Computed values

| Compound | Space group | Case | Method | Remark | Result | experiment |
|---|---|---|---|---|---|---|
| (11-20) Pt2Ni3Sn4 surface | P3m1 | 8.3 Å thick | HSE06 | - | vacuum work function 4.57 eV | - |
| HgGa4Sb4Te | R3m | arsenic-for-antimony substitution (site 3 of 4), on 1 of 16 sublattice sites | HSE06 | doubtful: it includes the strain energy of another functional's geometry | substitution energy E_sub -0.15 eV | - |
| Zr2Ga | P63/mmc | (10-10) surface, 4.2 Å film | r2SCAN+D3(BJ) | - | electronic density of states near the Fermi level (within about 0.2 eV) 1.532 states/eV per atom | - |
| (100) Ba2Ag3Se2S2 surface | I4/mmm | 7.1 Å thick | HSE06 | - | vacuum work function 4.85 eV | - |
| NiAs-type TiSe | - | iodine-for-selenium substitution, on 1 of 18 sublattice sites | PBEsol | - | substitution energy E_sub 2.10 eV | - |
| ordered Mg0.5Cd0.5S | Pmmn | - | PBEsol | - | calculated min. direct gap 1.530 eV | - |
| Li2TiTeO6 | R3 | - | HSE06 | - | calculated band gap 4.63 eV | Li2TiTeO6 (Pnn2): band gap = 3.67 eV |
| (11-20) CoAgAl2 surface | P-3m1 | 8.5 Å thick | EAM (force field) | - | specific surface energy 1.24 J/m^2 | - |
| Cd5HgTe6 | P31m | - | CAM-B3LYP | - | calculated band gap 3.61 eV | - |
| Ba3Sr2CaPd3Ag3 | C2 | - | vdW-DF | - | V/N 31.9 Å³/atom | - |
| LaYRu4 | F-43m | Pt substituting for Ru, 1 in 16 | PBEsol | - | substitution energy E_sub -1.69 eV | - |
| Ti2Ir2Co2ZnAl | P-4m2 | - | r2SCAN+rVV10 | - | electronic density of states near the Fermi level (within about 0.4 eV) 0.324 states/eV per atom; spin polarization P close to the Fermi level 59.61 %; largest local magnetic moment (spin contribution) 1.061 μ_B | - |
| BaMgCdPAs | Cmc2_1 | - | r²SCAN | - | Debye temperature (elastic) 243.0 K | - |
| WN2 | P6_422 | - | PET-MAD-S 1.6+D3(BJ) (machine-learned potential) | - | V/N 20.6 Å³/atom | WN2 (R-3m): volume = 13.18 Å³/atom (diffraction) |
| Ti3ZnN | Cmcm | C substituting for N, 1 in 6 | r2SCAN+rVV10 | - | substitution energy E_sub 2.16 eV | - |
| Hf2TiSe6 | - | neutral Hf-on-Ti antisite in a sheet, 36-atom cell | PBEsol | - | E_vac − E_CBM 5.32 eV | - |